Calculated properties

Calculations on I3La2N (C2/c) with r²SCAN yield a calculated least direct gap of 2.63 eV. Calculations on BLi3O8P2 (P-1) with r²SCAN yield a calculated least direct gap of 7.09 eV. When CuGe2P3 (E1, F-43m) is measured, the optical gap is 0.9 eV (powder, 300 K, diffuse reflection). When CuGe2P3 (phase not stated) is measured, the density is 4.318 g/cm³. Calculations on CuGe2P3 (Cmc21) with HSE06+D3 yield a calculated least direct gap of 1.37 eV, a density of 4.51 g/cm³ and an energy above competing phases of 16 meV/atom. Experiment gives AsNaS2 (P21/c) a band gap of 2.23 eV. With GGA-PBEsol, we obtain for AsNaS2 (Fdd2) a calculated least direct gap of 1.63 eV. Calculations on Cl3K (Pa-3) with r2SCAN+rVV10 yield a calculated least direct gap of 2.99 eV. With HSE, we obtain for Ba2PtTe (Fm-3m) a calculated least direct gap of 1.55 eV. With HSE, we obtain for BrH2SiTl (P2_1/m) a calculated least direct gap of 2.87 eV. With HSE, we obtain for LiN3Ti2 (Immm) a calculated least direct gap of 1.79 eV. With HSE, we obtain for Ba2MgUO6 (Fm-3m) a calculated least direct gap of 3.95 eV. Calculations on ClIn3Mg2Sb4 (I-4m2) with HSE yield a calculated least direct gap of 0.61 eV, a calculated band gap with spin-orbit coupling of 0.38 eV, a density of 4.66 g/cm³ and an energy above competing phases of 82 meV/atom. With HSE, we obtain for BBeFO3Sn (P3) a calculated least direct gap of 4.87 eV. With HSE, we obtain for SrZnCl4 (I41/a) a calculated least direct gap of 5.96 eV.